DFT results

We ran r2SCAN+rVV10 on F3 Mn2 Ni1 O9 P3 (P63mc) and found that its formation energy per atom is -2.4 eV atom⁻¹.
We ran r2SCAN meta-GGA on Tc1 Ti3 (Fm-3m) (no spin) and found that its formation energy per atom is -0.2 eV atom⁻¹.
We ran r2SCAN meta-GGA on TmAgPb (P-62m) and found that its formation energy per atom is -0.4 eV atom⁻¹.
We ran r2SCAN meta-GGA on Ce1 Fe4 Ni8 (I4/mmm) and found that its formation energy per atom is -0.2 eV atom⁻¹.
We ran DFT (PBE) on CsAgF3 perovskite and found that its formation energy per atom is -1.9 eV atom⁻¹.
We ran r2SCAN+rVV10 on I1 O3 Rb1 (R3m) and found that its formation energy per atom is -1.1 eV atom⁻¹.
We ran HSE06 hybrid DFT on CrV2SbO8 (C2/m) and found that its formation energy per atom is -2.2 eV atom⁻¹.
When Be1 La1 N3 Zr1 (Cmcm) is calculated with DFT (PBE), the formation energy per atom is -1.4 eV atom⁻¹.
When ilmenite-type MgMnO3 is calculated with DFT (PBE), the formation energy per atom is -2.1 eV atom⁻¹.
When Ba1 Co1 Se2 (P4/nmm) is calculated with r2SCAN meta-GGA, the formation energy per atom is -1.3 eV atom⁻¹.
We ran r2SCAN+U on perovskite NaFeF3 and found that its formation energy per atom is -2.7 eV atom⁻¹.
When Cs3 F6 La1 (P-31c) is calculated with r2SCAN meta-GGA, the formation energy per atom is -3.5 eV atom⁻¹.
When Lu2 O4 Sr1 (Fd-3m) is calculated with r2SCANh, the formation energy per atom is -3.6 eV atom⁻¹.
When Ac2 Ni1 O6 Tc1 (P21/c) is calculated with r2SCAN+U, the formation energy per atom is -2.8 eV atom⁻¹.
We ran r2SCAN+U+rVV10 on Cl9 Cs3 W2 (P-3m1) and found that its formation energy per atom is -1.7 eV atom⁻¹. Measurements on Cl9 Cs3 W2 (phase not stated) find a formation enthalpy of -2507 kJ/mol (298 K, combustion and solution calorimetry).
We ran PBE+U on tapiolite-(Mn) (MnTa2O6) and found that its formation energy per atom is -3.0 eV atom⁻¹.
We ran r2SCAN meta-GGA on Ag3 Co2 F10 (P-1) and found that its formation energy per atom is -1.7 eV atom⁻¹.
When LiSrP (P-6m2) is calculated with r2SCAN+rVV10, the formation energy per atom is -1.1 eV atom⁻¹.
We ran r2SCAN meta-GGA on Nb3 P8 Ti1 (Pm) and found that its formation energy per atom is -0.8 eV atom⁻¹.
When Fe2 Ni1 S6 Sn1 (P-3m1) is calculated with r2SCAN meta-GGA, the formation energy per atom is -0.5 eV atom⁻¹.
We ran r2SCAN meta-GGA on Bi4 Na11 (Pm-3m) and found that its formation energy per atom is -0.5 eV atom⁻¹.
When O2 Os1 (P21/c) is calculated with r2SCAN meta-GGA, the formation energy per atom is -1.0 eV atom⁻¹. In the lab, O2 Os1 (P42/mnm) shows a formation enthalpy of -294.7 kJ/mol (298 K, Kubaschewski thermochemical tables).
We ran r2SCAN meta-GGA on Ir1 Mo1 (P4/mmm) and found that its formation energy per atom is -0.3 eV atom⁻¹.
We ran r2SCAN+rVV10 on Be3 Cu1 K2 P3 (P63mc) and found that its formation energy per atom is -0.4 eV atom⁻¹.
When TlBiF6 (R-3m) is calculated with r2SCAN meta-GGA, the formation energy per atom is -2.1 eV atom⁻¹.
When H4 Sc1 V1 (P4/mmm) is calculated with r2SCAN meta-GGA, the formation energy per atom is -0.5 eV atom⁻¹.
We ran r2SCAN+U on Bi1 Fe1 O3 (Pnma) and found that its formation energy per atom is -1.4 eV atom⁻¹.
When C5 Mo1 Ti4 (I4/m) is calculated with r2SCAN meta-GGA, the formation energy per atom is -0.8 eV atom⁻¹.
We ran r2SCAN+rVV10 on Cr1 Cs1 S2 (Immm) and found that its formation energy per atom is -1.1 eV atom⁻¹.
When Ag1 Mn1 O6 Sb1 (P312) is calculated with DFT (PBE), the formation energy per atom is -1.0 eV atom⁻¹.
When Al1 Cr1 F7 Tl1 (Pc) is calculated with r2SCAN+rVV10, the formation energy per atom is -3.2 eV atom⁻¹.
We ran r2SCAN meta-GGA on CsCuSe4 (P-1) and found that its formation energy per atom is -0.5 eV atom⁻¹.